Simulation summary

Formula	Space group	System	experiment	Functional	Remark	Result
TiWCAs	#186	-	-	r²SCAN-L	-	N(E) within ~0.2 eV of E_F 0.422 states/eV per atom
SiS2F5	#12	-	-	rVV10	-	N(E) within ~0.2 eV of E_F 0.176 states/eV per atom
CoNi2Ga	#123	uniaxially strained by -2% along [001]	-	HSE06	-	N(E) within ~0.2 eV of E_F 0.311 states/eV per atom; spin polarization ratio near the Fermi energy -17.48 %; largest single-site spin moment (m_max) 2.079 μ_B
Ta3TiW4	P4/mmm	-	-	r2SCAN	-	N(E) within ~0.2 eV of E_F 0.961 states/eV per atom
Ga2NP	#156	(10-10) biaxial strain, ε_∥ = +2.4%, ε_⊥ = 0	-	HSE06	doubtful: the average over energy may be far from the value at the Fermi level itself, and can even change the other way	N(E) within ~0.2 eV of E_F 0.052 states/eV per atom
In4NPAs2	#156	(10-10) in-plane biaxial strain of +3%	-	LDA	-	N(E) within ~0.2 eV of E_F 0.119 states/eV per atom
Cu2Te2S	#12	(001) in-plane biaxial strain of +3%	-	PBEsol	-	N(E) within ~0.2 eV of E_F 0.464 states/eV per atom; elastic strain energy 5.514 meV per atom; mean biaxial stress (tension positive) 1.334 GPa
CuAl7	#225	keeping the AgAl7 lattice	-	r²SCAN+SOC	doubtful	N(E) within ~0.2 eV of E_F 0.300 states/eV per atom
MgGa3	P4/mmm	-	-	TM	-	N(E) within ~0.2 eV of E_F 0.342 states/eV per atom; average band velocity magnitude at E_F 12.82 10⁵ m/s
AlB2-type CrB2	-	(11-20) biaxial strain, ε_∥ = +2.25%, ε_⊥ = 0	CrB2 (P6/mmm): ordered moment 0.5 μB (for Cr, in a cycloidal order, by neutron scattering, on a very thin sample)	LDA	-	N(E) within ~0.2 eV of E_F 0.829 states/eV per atom; average band velocity magnitude at E_F 2.714 10⁵ m/s; spin polarization ratio near the Fermi energy 43.98 %; largest single-site spin moment (m_max) 1.097 μ_B
CoRuAu2	#119	keeping the RuRhAu2 lattice	-	r2SCAN	-	N(E) within ~0.2 eV of E_F 0.665 states/eV per atom; average band velocity magnitude at E_F 3.633 10⁵ m/s; spin polarization ratio near the Fermi energy -59.74 %; largest single-site spin moment (m_max) 2.199 μ_B
YPtP2	I-4m2	-	-	SOGGA11	-	N(E) within ~0.2 eV of E_F 0.314 states/eV per atom; average band velocity magnitude at E_F 6.628 10⁵ m/s; Drude ħω_p (rms average over x, y and z) 4.572 eV; intraband plasma frequency ω_p (E ∥ ab) 4.420 eV; c-axis Drude plasma frequency 4.863 eV; product of resistivity and electron mean free path, averaged over directions 16.78 10⁻¹⁶ Ω m²
La2Ag3Zn	Cm	-	-	r2SCAN	-	N(E) within ~0.2 eV of E_F 0.759 states/eV per atom; Drude ħω_p (rms average over x, y and z) 3.669 eV; product of resistivity and electron mean free path, averaged over directions 16.07 10⁻¹⁶ Ω m²
MoRu2	#15	keeping the MoNi2 lattice	-	AM05	-	N(E) within ~0.2 eV of E_F 0.696 states/eV per atom
Au7Zn	#225	-	-	MS2	-	N(E) within ~0.2 eV of E_F 0.310 states/eV per atom
Y2Pt3Zn	#166	-	-	AM05	-	N(E) within ~0.2 eV of E_F 0.473 states/eV per atom
MgPd2In	Fm-3m	on the lattice of TiPd2In	-	LAK	-	N(E) within ~0.2 eV of E_F 0.368 states/eV per atom; average band velocity magnitude at E_F 10.01 10⁵ m/s
LaZrPd2Sb2	#164	-	-	r²SCAN+SOC	doubtful: the average over energy may be far from the value at the Fermi level itself, and can even change the other way	N(E) within ~0.2 eV of E_F 0.512 states/eV per atom
CoCuW2P4	#164	-	-	HISS+SOC	-	N(E) within ~0.2 eV of E_F 0.310 states/eV per atom
Si5C3	#160	uniaxially strained by -2% along [0001]	-	HSE06	-	N(E) within ~0.2 eV of E_F 0.127 states/eV per atom; elastic strain energy 6.967 meV per atom; axial stress under uniaxial loading (tensile positive) -7.386 GPa
HfZrTa4	F-43m	-	-	LDA	-	N(E) within ~0.2 eV of E_F 2.109 states/eV per atom
Nb4InZnC2	P-6m2	-	-	BEEF-vdW	-	N(E) within ~0.2 eV of E_F 0.406 states/eV per atom
TiSiTa2C4	#10	-	-	r2SCAN	-	N(E) within ~0.2 eV of E_F 0.309 states/eV per atom
Au3In	#221	-	-	PBEsol	-	N(E) within ~0.2 eV of E_F 0.314 states/eV per atom; average band velocity magnitude at E_F 11.62 10⁵ m/s
ZrPd3	#221	keeping the TiPd3 lattice	-	r2SCAN	-	N(E) within ~0.2 eV of E_F 0.300 states/eV per atom; average band velocity magnitude at E_F 3.127 10⁵ m/s; Drude ħω_p (rms average over x, y and z) 2.808 eV; product of resistivity and electron mean free path, averaged over directions 37.52 10⁻¹⁶ Ω m²
MoCuAl4	#166	-	-	r²SCAN+rVV10	-	N(E) within ~0.2 eV of E_F 0.452 states/eV per atom
Mo3AlGa2Sb3	#42	(100) in-plane biaxial strain of -0.8%	-	optB86b-vdW	-	N(E) within ~0.2 eV of E_F 0.144 states/eV per atom
Nb4TaC2N3	#187	-	-	r2SCAN	-	N(E) within ~0.2 eV of E_F 0.419 states/eV per atom
Zr2PtPd	#65	keeping the Ti2PtPd lattice	-	PBEsol	-	N(E) within ~0.2 eV of E_F 0.718 states/eV per atom; average band velocity magnitude at E_F 6.062 10⁵ m/s; Drude ħω_p (rms average over x, y and z) 7.527 eV; product of resistivity and electron mean free path, averaged over directions 6.004 10⁻¹⁶ Ω m²
TaPt	#51	+2% strain along the [001] axis, no transverse cell relaxation	-	HSE06	-	N(E) within ~0.2 eV of E_F 0.642 states/eV per atom; average band velocity magnitude at E_F 4.620 10⁵ m/s; elastic strain energy 8.798 meV per atom; axial stress under uniaxial loading (tensile positive) 8.419 GPa
NbIrGa	P-62m	-	-	LDA	-	N(E) within ~0.2 eV of E_F 0.386 states/eV per atom
Sr2PdGa3	#25	-	-	r2SCAN	-	N(E) within ~0.2 eV of E_F 0.547 states/eV per atom; Drude ħω_p (rms average over x, y and z) 4.257 eV; product of resistivity and electron mean free path, averaged over directions 17.48 10⁻¹⁶ Ω m²